Calculated properties

Ni3Fe8TeO18 (P3, #143)
functional: r2SCAN+U
volume per atom: 10.3 Å³/atom

Zr5Si4 (Pnma)
functional: r2SCAN meta-GGA
volume per atom: 18.5 Å³/atom

Cs2ZnSb2Te5 (Pnma)
functional: HSEsol
volume per atom: 37.2 Å³/atom

zinc-blende Ge0.5Si0.5
functional: r2SCAN meta-GGA
volume per atom: 21.3 Å³/atom

Ta9B16N25 (P3)
functional: r2SCAN meta-GGA
volume per atom: 7.8 Å³/atom

Y3NiHfN5 (P21/c, #14)
functional: r2SCAN meta-GGA
volume per atom: 12.7 Å³/atom

YCu5O4 (P2/c, #13)
functional: r2SCAN meta-GGA
volume per atom: 13.4 Å³/atom

thulium sesquisulfide (Pnma, #62)
functional: r2SCANh
volume per atom: 20.5 Å³/atom
expt.: Tm2S3 (R-3c): volume 24.11 Å³/atom (diffraction)

Ni3NbO6 (P-3m1)
functional: r2SCAN+U
volume per atom: 10.9 Å³/atom

AgHg2InSe4 (I-42m, #121)
functional: r2SCAN+rVV10
volume per atom: 28.3 Å³/atom

MgSiP2 (Pna21)
functional: r2SCAN meta-GGA
volume per atom: 20.9 Å³/atom
expt.: MgSiP2 (I-42d): volume 20.65 Å³/atom (diffraction)

ScW2 (Fd-3m, #227)
functional: r2SCAN meta-GGA
volume per atom: 18.4 Å³/atom